First-principles data

r²SCAN gives hexagonal manganese monoarsenide a formation enthalpy of -0.4 eV per atom. Experiment gives it a formation enthalpy of -56.91 kJ/mol (powder).

r2SCAN+rVV10 predicts that the gallium antimonide GaSb<sub>2</sub> (R-3m) has a formation enthalpy of 0.1 eV per atom.

r2SCAN+rVV10 gives Sn3Sb4 (P-43m) a formation enthalpy of 0.0 eV per atom.

r2SCAN+U predicts that Cu<sub>4</sub>GeO<sub>6</sub> (C222) has a formation enthalpy of -1.1 eV per atom.

r2SCAN+rVV10 predicts that CdI2-type germanium disulphide has a formation enthalpy of -0.3 eV per atom. Experimentally, GeS2 (phase not stated) has a formation enthalpy of -125.4 kJ/mol (298 K).

r2SCAN+U predicts that NaNiPO4 (Fdd2) has a formation enthalpy of -2.2 eV per atom.

r²SCAN predicts that the manganese technetium oxide MnTcO<sub>3</sub> (Pnma) has a formation enthalpy of -1.8 eV per atom.

r2SCAN+U predicts that SrY2NiO5 (P212121) has a formation enthalpy of -3.1 eV per atom.

r²SCAN gives the chromium niobium oxide CrNb<sub>15</sub>O<sub>13</sub> (P4/nmm) a formation enthalpy of -2.0 eV per atom.

PBEsol gives intermetallic MnFeRu<sub>2</sub> (Ama2) a formation enthalpy of 0.0 eV per atom.

r2SCAN+rVV10 predicts that MgVSe2 (Pmma) has a formation enthalpy of -1.2 eV per atom.

r²SCAN predicts that the barium strontium zirconium oxide BaSrZrO<sub>4</sub> (C2/m) has a formation enthalpy of -3.4 eV per atom.

r2SCANh predicts that MoAgAsS (R3m) has a formation enthalpy of -0.4 eV per atom.

r²SCAN predicts that Ra<sub>2</sub>SiO<sub>4</sub> (C2/c) has a formation enthalpy of -3.1 eV per atom.

r2SCAN+U predicts that the calcium nickel molybdenum oxide CaNiMoO<sub>6</sub> (P-1) has a formation enthalpy of -2.0 eV per atom.

r²SCAN predicts that Sc<sub>6</sub>Mn<sub>3</sub>Ni<sub>6</sub>RuGa<sub>2</sub> (C2/m) has a formation enthalpy of -0.5 eV per atom.